Hf0.5Zr0.5O2 in the polar orthorhombic Pca2_1 phase (zero external stress, random alloy modelled by one Hf16Zr16O64 SQS) was studied in r2SCAN, where its lattice constant a equals 5.267 Å, its lattice constant b equals 5.051 Å and its lattice constant c equals 5.078 Å. Within LDA, zinc blende AlN with Ca on 4.17% of the cation sites and Si on 4.17% of the cation sites (stress-free, one quasi-random Al44Ca2Si2N48 cell) (remark: not checked against measurements) is found to have a lattice constant a of 4.367 Å. Within r2SCAN+rVV10, layered hexagonal (held flat) AlN with Ga on 50% of the cation sites (stress-free, one quasi-random Al24Ga24N48 cell) is found to have a lattice constant a of 3.295 Å and a lattice constant c of 4.415 Å. polar orthorhombic (Pca21) Hf0.5Zr0.5O2 with La on 3.12% of the cation sites and Ta on 3.12% of the cation sites (stress-free, one quasi-random Hf15Zr15LaTaO64 cell) was studied in PBEsol (remark: not checked against measurements), where its lattice constant a equals 5.255 Å, its lattice constant b equals 5.052 Å and its lattice constant c equals 5.073 Å. Ru was studied in PBEsol, where its lattice constant a equals 2.691 Å and its lattice constant c equals 4.248 Å. Experiment gives it a = 2.71, c = 4.28 Å (hexagonal). Zr-doped layered hexagonal AlN with charge-compensating cation vacancies (Zr on 6.25%, vacancies on 2.08% of cation sites), layers held flat (zero external stress, random alloy modelled by one Al44Zr3N48 SQS) was studied in LDA (remark: not checked against measurements), where its lattice constant a equals 3.311 Å and its lattice constant c equals 4.143 Å. Heusler LiAg2In (Fm-3m) was studied in RPBE, where its lattice constant a equals 6.744 Å. In experiments on LiAg2In (Fm-3m), a = 6.57 Å (290 K, X-ray powder diffraction). Within LDA, layered hexagonal (held flat) AlN with Sc on 45.8% of the cation sites (stress-free, one quasi-random Al26Sc22N48 cell) is found to have a lattice constant a of 3.457 Å and a lattice constant c of 4.270 Å. Within LDA, rock salt-type GaN:Mg,Zr (4.17% Mg, 4.17% Zr, relative to all cations) (zero external stress, random alloy modelled by one Ga44Mg2Zr2N48 SQS) (remark: not checked against measurements) is found to have a lattice constant a of 4.208 Å. wurtzite-type ZnO containing La at 12.5% of cation sites and charge-balancing cation vacancies at 6.25% of cation sites (zero external stress, random alloy modelled by one Zn39La6O48 SQS) was studied in PBEsol (remark: not checked against measurements), where its lattice constant a equals 3.291 Å and its lattice constant c equals 5.273 Å. layered hexagonal (held flat) AlN with Sc on 16.7% of the cation sites, with the dopants filling whole columns along c (stress-free, Al40Sc8N48 cell) was studied in r2SCAN+rVV10, where its lattice constant a equals 3.350 Å and its lattice constant c equals 4.243 Å. yttrium-doped wurtzite GaN (33.3% of cation sites) (zero external stress, random alloy modelled by one Ga32Y16N48 SQS) was studied in PBEsol (remark: not checked against measurements), where its lattice constant a equals 3.397 Å and its lattice constant c equals 5.293 Å.